First-principles data

formula & space group & system & expt. & method & remark & calculated minimum direct energy gap [eV] \\
\hline
orthorhombic Ge$_2$Si$_3$ & No. 44 & - & - & GFN1-xTB (tight binding) & - & 0.223 \\
HfTiSi2C4 & P3m1 & +3% biaxial strain in the (0001) plane & - & vdW-DF-cx & - & 1.109 \\
monoclinic AlGaSb$_2$ & No. 8 & - & - & HSE06@PBE & - & 0.957 \\
MoSSe & - & sheet & - & PBE & - & 1.703 \\
MgLu2S4 & Fd-3m & - & - & HSE06@PBE & - & 2.943 \\
I-gold(I) bromide & No. 141 & under biaxial strain of +1% in the (110) plane & - & HSE06@PBE & - & 2.351 \\
In2GaAlS6 & R3 & - & - & HSE06@PBE & - & 2.112 \\
orthorhombic AgBiF$_4$ & No. 65 & - & - & HSEsol & - & 3.217 \\
α-CsCl & Pm-3m & -1.5% biaxial strain in the (001) plane & unstrained CsCl (Pm-3m): band gap 8.4 eV (approximate, exciton absorption not clearly separated, optical absorption) & HSE06 & - & 6.787 \\
γ-germanium nitride & - & - & - & PBE & - & 1.898 \\
B20 iron monosilicide & - & under biaxial strain of -1% in the (111) plane & unstrained FeSi (cubic FeSi (B20), P213): smallest direct gap 0.07 eV (single crystal, 7 K, spectroscopic ellipsometry) & GW (G0W0 from PBE) & doubtful: the gap is so narrow that the bands may be crossed or inverted & 0.152 \\
rutile TiO2 & P42/mnm & +1% biaxial strain in the (001) plane, other dimensions held & unstrained TiO2 (rutile, P42/mnm): smallest direct gap 3.2 eV & GW (G0W0 from PBE) & - & 3.234 \\
rhombohedral CdPbS$_2$ & No. 166 & - & - & r²SCAN0 & - & 2.582 \\
tetragonal Al$_2$LaO$_6$Y & No. 121 & P = 1.5 GPa & - & SCAN & - & 4.190 \\
ilmenite-type zinc metastannate & - & under biaxial strain of +1% in the (0001) plane & unstrained ZnSnO3 (R-3): optical gap 3.7 eV (at an unstated temperature, by optical absorption) & HSE06 & - & 3.203 \\
Mo2SSe3 & P-3m1 & - & - & HSE06@PBE & - & 1.911 \\
1T-tin diselenide & - & under biaxial strain of +1% in the (0001) plane & unstrained SnSe2 (CdI2 type, P-3m1): smallest direct gap 1.62 eV (single crystal, 300 K, forbidden direct transitions, optical absorption edge) & GW (G0W0 from LDA) & - & 0.930 \\
cubic Li$_8$OS$_3$ & No. 221 & under biaxial strain of +2.25% in the (001) plane & - & PBEsol+D3(BJ) & - & 2.901 \\
NaAsSe2 & R-3m & on the lattice of AgAsSe2 & NaAsSe2 (Pc): optical gap 1.87 eV (roughly, from a Tauc plot that assumes a direct gap, at room temperature, by diffuse reflectance, on a powder) & HSE03 & - & 1.632 \\
diamond-cubic Ge & Fd-3m & - & - & WC & doubtful: the gap is so narrow that the bands may be crossed or inverted & 0.088 \\
trigonal GaIn$_3$S$_2$Se$_2$ & No. 156 & under biaxial strain of -3% in the (0001) plane & - & HSE06@PBE & - & 1.834 \\
orthorhombic MoO$_6$W & No. 74 & P = 3 GPa & - & PBEsol & - & 0.177 \\
Cs2Pb2ClBr5 & Fmm2 & -2.4% biaxial strain in the (010) plane, other dimensions held & - & rev-vdW-DF2 & - & 1.613 \\
tetragonal AlPO$_4$ (aluminum phosphate) & No. 82 & uniaxial strain ∥ [110]: +2.4% & - & HSE06@PBE & - & 7.478 \\